Computed values

With HSE12, we obtain for ordered Al$_{0.6}$Ga$_{0.4}$P$_{0.2}$As$_{0.8}$ in Imm2 (pressure: 2 GPa) a calculated lowest direct bandgap of 2.311 eV.

With DFT-PBEsol, we obtain for Zr4CuGa in I422 a frequency of the lowest Γ-point optical mode (negative values denote imaginary frequencies) of 91.27 1/cm, an ab-plane electron-phonon resistivity at room temperature of 115.6 μΩ-cm, a c-axis ρ$_e$-ph at room temperature of 72.47 μΩ-cm, an electron-phonon coupling constant λ of 0.607 and an electron mean free path at room temperature of 2.323 nm.

With DFT-HSE06, we obtain for V$_4$CrFe in P4/mmm ((001) plane strained biaxially by +2%) an electronic DOS in a window of about ±0.2 eV centered on the Fermi energy of 0.456 states/eV per atom, a strain energy per atom of 13.59 meV atom⁻¹ and an average in-plane stress (tensile positive) of 8.736 GPa.

With DFT-r2SCAN, we obtain for TaNbSn in I4mm a formation energy of -0.1 eV atom⁻¹.

Calculations on rock salt InN (ε_[111] = -1%, uniaxial) with DFT-PBEsol (remark: without LO-TO splitting) yield a highest optical phonon frequency at Γ of 278 1/cm. As measured, InN (F-43m) has a highest zone-centre phonon of 457 cm⁻¹ (film, Raman scattering).

Calculations on MgAs$_2$ in I4$_1$22 with DFT-PBEsol yield an average volume per atom of 24 Å³ per atom.

With mBJ, we obtain for ordered BaMg$_{0.5}$Cd$_{0.5}$ZnSe$_3$ in C2/m ((010)-plane biaxial strain: +1.6%, cell clamped out of plane) a calculated VBM–CBM gap of 2.9 eV.

Calculations on BaPbI in R$\bar{3}$m (ε_[11$\bar{2}$0] = +1%, uniaxial) with rev-vdW-DF2 yield a strain energy per atom of 0.290 meV atom⁻¹ and a uniaxial tensile stress (negative in compression) of 0.203 GPa.

With optPBE-vdW, we obtain for InGaSe$_2$Te in Cm ((001) plane strained biaxially by -0.75%) a strain energy per atom of 1.012 meV atom⁻¹ and an average in-plane stress (tensile positive) of -0.694 GPa.

Calculations on LiRhSe$_2$ in P$\bar{3}$m1 with HSEsol yield a calculated VBM–CBM gap of 1.3 eV.

Calculations on Sc$_3$RuLiAg in I4/mmm with DFT-PBEsol yield an electronic DOS in a window of about ±0.4 eV centered on the Fermi energy of 0.797 states/eV per atom, a shear modulus (VRH average) of 37.71 GPa, a Young's modulus (Voigt–Reuss–Hill average) of 97.67 GPa, a max. Γ phonon freq. (computed cell) of 370.4 1/cm, an energy of mixing ΔE$_{mix}$ (reference states: Sc$_3$RuAg$_2$ and Sc$_3$RuLi$_2$, both in space group P4/mmm) of -32.18 meV atom⁻¹ and an isotropic Poisson ratio (VRH) of 0.295.

With DFT-HSE06, we obtain for Hf2ZrGa3 in Cmmm (+0.75% biaxial strain in the (001) plane) a frequency of the lowest Γ-point optical mode (negative values denote imaginary frequencies) of 112.0 1/cm.

With r²SCAN+D3(BJ), we obtain for BiAsSeTe$_2$ in P2/m an As–neighbour distance averaged over the 6 closest atoms of 2.900 Å.

Calculations on AuGa$_2$AlAs$_4$ in I$\bar{4}$2m with PET-OMAD-S (machine-learned potential) yield a frequency of the lowest Γ-point optical mode (negative values denote imaginary frequencies) of 45.34 1/cm.

With PET-OMAD-S (machine-learned potential), we obtain for Ti$_2$TaW$_3$ in Cmmm a bulk modulus B$_0$ of 196 GPa.

With DFT-PBEsol, we obtain for Si$_3$Ge$_2$Sn in I$\bar{4}$m2 (ε_[001] = +2.4%, uniaxial) an average volume per atom of 23 Å³ per atom.

With PET-OMat-S+D3(BJ) (machine-learned potential), we obtain for AgAu2PS4 in I-42m an average volume per atom of 21 Å³ per atom.

Calculations on LuInSe2 in R3m with DFT-r2SCAN yield a formation energy of -1.4 eV atom⁻¹.

With N12, we obtain for Hf$_3$TiIn in Imm2 (ε_[100] = +3%, uniaxial) an electronic DOS in a window of about ±0.2 eV centered on the Fermi energy of 1.346 states/eV per atom, a strain energy per atom of 4.690 meV atom⁻¹ and a uniaxial tensile stress (negative in compression) of 1.993 GPa.

Calculations on rhombohedral Ba2AgN in R3m, no. 160 with DFT-r2SCAN yield an orientationally averaged effective hole mass (harmonic average) of 0.762 m0.

Calculations on MgSc3Ir2 in P4/mmm with OFR2 yield a formation energy of -0.8 eV atom⁻¹.

With DFT-PBEsol, we obtain for La$_2$Bi in I4/mmm an electronic DOS in a window of about ±0.2 eV centered on the Fermi energy of 1.398 states/eV per atom.

Calculations on AuRhO$_2$ in P6$_3$/mmc with N12 (remark: doubtful) yield an ε$_∞$ (isotropic average) of 13.57 and a directionally averaged long-wavelength refractive index of 3.683.

Calculations on Rb$_2$NaAgTiSe$_4$ in C222 (pressure: 8 GPa) with DFT (LDA) yield an average volume per atom of 24 Å³ per atom.